Simulation summary

At the LDA level, Ba2SnTiO6 [Fm-3m, No. 225] (biaxially strained by +2% in the (001) plane) shows an atomic volume of 13 Å3/atom.
Measurements on unstrained SnPSe3 (P21/c) find a band gap of 1.73 eV (single crystal). At the HSE06@PBE level, paraelectric SnPSe3 (using the SnPS3 cell parameters) shows a theoretical smallest direct gap of 2.023 eV.
According to PBE, Cd5SnS2Se4 [P3m1, No. 156] (using the Cd5ZnS2Se4 cell parameters) has a theoretical band-gap energy of 0.6 eV.
According to rVV10, Pb2SnGeF8 [P4mm, No. 99] has an atomic volume of 16 Å3/atom.
In the lab, Cd0.5Zn0.5S0.5Se0.5 (wurtzite, P63mc) shows a band gap of 2.45 eV (film, 300 K, optical transmission). According to HSE06, CdZnSSe [P3m1, No. 156] (using the HgZnSSe cell parameters) has a theoretical band-gap energy of 1.6 eV.
At the PBE+D3(BJ) level, GeInSbSe4 [R3m, No. 160] shows a theoretical band-gap energy of 0.0 eV.
At the r²SCAN level, SnSiGeO6 [P1, No. 1] (biaxially strained by -3% in the (001) plane) shows an atomic volume of 14 Å3/atom.
According to PBEsol, a 2D sheet of SnSiS2Se2 (-1.2% in-plane biaxial strain) has a total energy per atom referenced to zero strain of 3.946 meV atom⁻¹ and a mean in-plane stress (σ_xx + σ_yy)/2 (negative in compression) of -1.378 N/m.
According to PBE, HgCd3S2Se2 [P3m1, No. 156] (biaxially strained by +1% in the (0001) plane) has an atomic volume of 29 Å3/atom.
At the PET-OMat-S (machine-learned potential) level, CrRuO3 [R3c] (remark: not the ground state) shows a bulk modulus of 202 GPa.
According to PBEsol, AuAg7InSb [Pm, No. 6] has an average of the 12 shortest interatomic distances from the Sb site of 3.212 Å.
At the AM05 level, Al2PCl [R-3m] (on the lattice of In2PCl) shows an electronic density of states near the Fermi level (within about 0.2 eV) of 0.325 states/eV per atom.